When tetragonal YSc2GaN4 (I-4m2) is calculated with PET-OMAD-S (machine-learned potential), the V/N is 11.7 Å3/atom.
We ran PET-MAD-S 1.6 (machine-learned potential) on B33 CuZr and found that its relative energy vs. the Cm polymorph is 6.95 meV/atom.
We ran PBEsol on MgCdF4 (Cmmm) (-3% biaxial strain in the (010) plane) and found that its V/N is 12.5 Å3/atom.
We ran LDA+U on orthorhombic BaMn2O3 (Cmmm) and found that its calculated energy band gap is 0.00 eV.
We ran HSE06@PBE on orthorhombic ordered Mg0.75Zn0.25O (Imm2) (+2% uniaxial strain along [100], other dimensions held) and found that its calculated lowest direct bandgap is 4.208 eV.
We ran GW (G0W0@PBEsol) on LiGaO2 (P4/mmm) (+0.8% uniaxial strain along [001]) and found that its calculated energy band gap is 3.39 eV. Experiment gives unstrained LiGaO2 (Pna21) a band gap of 5.2 eV.
We ran rSCAN on orthorhombic CsNbO3 (Amm2) and found that its average electron effective mass is 1.43 m_0.
When Mo3ReS4Se4 (Pm) (+1.2% biaxial strain in the (001) plane) is calculated with r²SCAN+D3(BJ), the density of electronic states g(E) within roughly 0.4 eV on either side of the Fermi level is 0.249 states/eV per atom, the strain energy per atom is 3.092 meV/atom and the direction-averaged in-plane stress σ_ip (positive for tension) is 2.148 GPa.
We ran PBE on tetragonal ordered Sc0.8In0.2N (I4/mmm) and found that its lattice parameter along the a axis is 3.218 Å, its cell parameter along the c axis is 22.90 Å, its density is 5.106 g/cm^3, its mean nearest-neighbor separation is 2.243 Å, its shortest Sc nearest-neighbour distance is 2.218 Å and its maximum first-shell bond length around scandium is 2.342 Å.
We ran PBEsol on A15 Ta3Au (Pm-3n) (+1.5% biaxial strain in the (110) plane) and found that its density is 17.46 g/cm^3, its mean nearest-neighbor separation is 2.669 Å, its shortest Au nearest-neighbour distance is 2.882 Å, its maximum first-shell bond length around gold is 2.927 Å and its ε_⊥ (normal to the (110) plane) is -1.516 %.
When hexagonal ScTaBO (P-6m2) is calculated with MACE-MPA-0 (machine-learned potential), the V/N is 11.8 Å3/atom.
We ran PBE+D3(BJ) on monoclinic WTiMo2Te8 (Pm) (+1.5% biaxial strain in the (010) plane) and found that its lattice parameter along the a axis is 6.509 Å, its lattice parameter b is 3.426 Å, its cell parameter along the c axis is 13.31 Å, its density is 8.103 g/cm^3, its mean nearest-neighbor separation is 2.736 Å and its shortest Ti nearest-neighbour distance is 2.721 Å.
We ran HSE06@PBE on trigonal W4S3Se4Te (P3m1) (at 1 GPa) and found that its calculated lowest direct bandgap is 1.197 eV.
We ran r2SCAN on orthorhombic Ag2Se (Cmcm) (started as Cmcm) and found that its Hill shear modulus is 9.05 GPa, its VRH Young's modulus is 24.67 GPa, its ν_VRH is 0.363, its polycrystalline longitudinal sound velocity is 2.431 km s⁻¹, its transverse acoustic velocity v_T in polycrystalline form is 1.127 km s⁻¹ and its θ_D^el is 133.1 K. In experiments on Ag2Se (P212121), the Debye temperature is 141 K (298 K).
We ran PBE on orthorhombic MnFe2Ni9 (Cmmm) and found that its ΔH_f is -0.10 eV/atom.
When Ca5Ni17Ge8 (Amm2) is calculated with PBE, the magnetization M is 0.00 μB/atom.
When hexagonal Y3Ni13B2 (P6/mmm) is calculated with PBEsol, the lattice parameter along the a axis is 4.875 Å, the cell parameter along the c axis is 10.78 Å, the density is 7.869 g/cm^3, the mean nearest-neighbor separation is 2.302 Å, the shortest B nearest-neighbour distance is 2.022 Å and the maximum first-shell bond length around boron is 2.022 Å. Experiment gives it a = 4.959, c = 10.919 Å (233 K, neutron powder diffraction).
When monoclinic PdNi3 (C2/m) (+1.6% uniaxial strain along [001]) is calculated with PBE, the density of electronic states g(E) within roughly 0.2 eV on either side of the Fermi level is 1.677 states/eV per atom, the near-E_F spin polarization is -78.80 %, the largest atomic spin magnetic moment is 0.736 Bohr magnetons, the strain energy per atom is 1.192 meV/atom and the longitudinal stress in uniaxial tension (+) or compression (−) is 2.075 GPa.
We ran PBEsol on MoFeSn (P63/mmc) (-2% biaxial strain in the (0001) plane) and found that its density of electronic states g(E) within roughly 0.2 eV on either side of the Fermi level is 0.864 states/eV per atom, its largest atomic spin magnetic moment is 1.970 Bohr magnetons, its strain energy per atom is 14.85 meV/atom and its direction-averaged in-plane stress σ_ip (positive for tension) is -7.836 GPa.
We ran PBE+D3 on orthorhombic ordered Sn0.5Si0.5O2 (Cmmm) and found that its V/N is 10.3 Å3/atom.
We ran PBE on orthorhombic RuNbO4 (Cmmm) (+2.4% biaxial strain in the (100) plane, other dimensions held) and found that its mean nearest-neighbor separation is 2.034 Å, its shortest O nearest-neighbour distance is 2.021 Å and its maximum first-shell bond length around oxygen is 2.122 Å.
We ran PET-OMat-S+D3(BJ) (machine-learned potential) on hexagonal ZnS and found that its V/N is 19.5 Å3/atom. Experimentally, ZnS (P63mc) has a volume of 19.81 Å³/atom (diffraction).
We ran LDA on LaB6 (Pm-3m) and found that its ν_VRH is 0.201, its polycrystalline longitudinal sound velocity is 8.691 km s⁻¹, its transverse acoustic velocity v_T in polycrystalline form is 5.319 km s⁻¹ and its θ_D^el is 815.3 K. In experiments on it, the Poisson's ratio is 0.2 and the Debye temperature is 885 K.
We ran rSCAN on monoclinic TiTaSi4 (C2/m) (+1% biaxial strain in the (001) plane) and found that its calculated energy band gap is 0.00 eV.